Computed values

vdW-DF2 run on V2WO6 (P42/mnm) finished: density of electronic states g(E) within roughly 0.4 eV on either side of the Fermi level = 0.480 states/eV per atom, spin polarization ratio near the Fermi energy = 88.67 %, largest local magnetic moment (spin contribution) = 1.703 μ_B [experiment: ordered moment 0.9 μB (for V, neutron powder diffraction)]
r2SCAN run on Pt3Ag4 (R3), Mg substituting for Ag (site 1 of 2), 1 in 16 finished: substitution energy E_sub = -1.55 eV
LDA run on GaAg2ScS4 (I-4), neutral native Ag interstitial, relative to the pure elements, supercell of 32 atoms (remark: doubtful: it includes the strain energy of another functional's geometry) finished: defect formation energy = 1.74 eV
r2SCAN run on Mo2TiZrC4 (C2/m), (010) surface plane, t_film = 7.7 Å finished: E_surf = 3.05 J/m²
rVV10 run on Ga8Te4Se3S (P1), neutral Te vacancy defect (site 1 of 4), relative to the pure elements, supercell of 32 atoms finished: defect formation energy = 1.94 eV
TM run on hexagonal C40 TiSi2 finished: mean atomic volume = 13.8 Å^3/atom [experiment: TiSi2 (Fddd): volume 14.14 Å³/atom (diffraction)]
HSE12s run on Ti6RuAlC4 (P-6m2) finished: density of electronic states g(E) within roughly 0.4 eV on either side of the Fermi level = 0.304 states/eV per atom
r²SCAN+SOC run on AlMnV4 (P4/mmm), vanadium-site Zr (next to 4 Al, 1 Mn and 9 V), 1 out of 16 finished: substitution energy E_sub = 0.55 eV
PET-MAD-S 1.6 (machine-learned potential) run on In2Rh (Fm-3m) finished: polycrystalline shear modulus in the Voigt-Reuss-Hill approximation = 23.57 GPa, Hill-averaged Young's modulus = 65.65 GPa, second-order elastic constant C11 = 141.5 GPa, second-order elastic constant C12 = 82.51 GPa, second-order elastic constant C44 = 20.28 GPa, Poisson's ratio from the Hill-averaged bulk and shear moduli = 0.393
HSE06 run on YPt4Ge (Pmma), (001) surface, 20.5 Å film (remark: doubtful: it includes the strain energy of another functional's geometry) finished: E_surf = 0.95 J/m²
PBEsol run on Gd2Ge2O7 (P1) finished: largest local magnetic moment (spin contribution) = 6.879 μ_B
HSE06 run on MoOCl3 (C2), neutral Cl vacancy defect (site 1 of 3), periodic cell with 30 atoms finished: total magnetic moment per cell = 7 μ_B
PBEsol run on MnCs2Cl4 (C2/m) finished: unit-cell parameter a = 7.138 Å, unit cell dimension b = 7.138 Å, length of lattice vector c = 9.062 Å
optB88-vdW run on CdI2-type SiS2, S-site Sn, 1 out of 48 (remark: doubtful: it includes the strain energy of another functional's geometry) finished: substitution energy E_sub = 3.29 eV
r²SCAN+D3(BJ)-ATM run on InAgLa4 (P4/mmm), (110) surface plane, t_film = 11.1 Å finished: electron work function = 3.08 eV
WC run on Sr2MgPt2Sn3 (Cm), Bi substituting for Sn (site 3 of 3), 1 in 12 (remark: doubtful: it includes the strain energy of another functional's geometry) finished: substitution energy E_sub = 0.52 eV